First-principles data

Crystal & Symmetry & System & Functional & Conduction band minimum below the vacuum level [eV] & experiment \\
\hline
tungstenite (WS$_{2}$) & #194 & two-dimensional (2D) nanosheet, 5 layers & DFT (LDA) & 4.3 & WS2 (R3m): electron affinity 3.62 eV (film, 1 layer, inverse photoemission with UPS) \\